Simulation summary

[r2SCAN+D3(BJ)] Mo3SSe4Te (space group Cm, no. 8): lattice constant a = 13.32 Å, lattice constant b = 3.320 Å, lattice constant c = 10.13 Å, density = 6.719 g/cm³, mean distance to the nearest neighbour = 2.503 Å, β of the conventional cell = 122.7 °
[r2SCAN+D3(BJ)] HfSSe (space group P3m1, no. 156), under 1 GPa pressure: lattice constant a = 3.674 Å, lattice constant c = 17.76 Å, density = 6.949 g/cm³, mean distance to the nearest neighbour = 2.590 Å, shortest distance from S to its first shell of neighbours = 2.534 Å, longest distance from S to its first shell of neighbours = 2.548 Å
[r²SCAN] CsCo2P2 (space group I4/mmm, no. 139), -1.6% [001] uniaxial strain: lattice constant a = 3.679 Å, lattice constant c = 14.36 Å, density = 5.342 g/cm³, mean distance to the nearest neighbour = 2.455 Å, shortest distance from P to its first shell of neighbours = 2.181 Å, longest distance from P to its first shell of neighbours = 2.181 Å
[r²SCAN] Li2O (space group P42/mnm, no. 136): lattice constant a = 4.278 Å, lattice constant c = 3.060 Å, density = 1.772 g/cm³, mean distance to the nearest neighbour = 1.888 Å, shortest distance from O to its first shell of neighbours = 1.888 Å, longest distance from O to its first shell of neighbours = 1.906 Å; vs observed: Li2O (Fm-3m): density 2 g/cm³ (293 K)
[r²SCAN] ordered TiSi0.75Ge0.25 (space group Cmmm, no. 65): lattice constant a = 7.294 Å, lattice constant b = 8.583 Å, lattice constant c = 3.786 Å, density = 4.881 g/cm³, mean distance to the nearest neighbour = 2.619 Å
[r²SCAN] Mo2N (space group R-3m), at 8 GPa: lattice constant a = 2.857 Å, lattice constant c = 14.86 Å, density = 9.760 g/cm³, mean distance to the nearest neighbour = 2.130 Å; vs observed: Mo2N (phase not stated) at ambient pressure: density 9.46 g/cm³
[r²SCAN] Pt3CuAl2 (space group P3m1, no. 156), +1.2% biaxial strain parallel to (0001): lattice constant a = 2.867 Å, lattice constant c = 12.54 Å, density = 13.07 g/cm³, mean distance to the nearest neighbour = 2.550 Å, shortest distance from Cu to its first shell of neighbours = 2.610 Å, longest distance from Cu to its first shell of neighbours = 2.867 Å
[HSE06+D3] GeF4 (space group I-43m, no. 217), under 2 GPa pressure: lattice constant a = 5.211 Å, density = 3.489 g/cm³, mean distance to the nearest neighbour = 1.688 Å, shortest distance from F to its first shell of neighbours = 1.688 Å, longest distance from F to its first shell of neighbours = 1.688 Å; vs observed: GeF4 (I-43m) at ambient pressure: a = 5.485 Å (diffraction), density 3.148 g/cm³ (solid)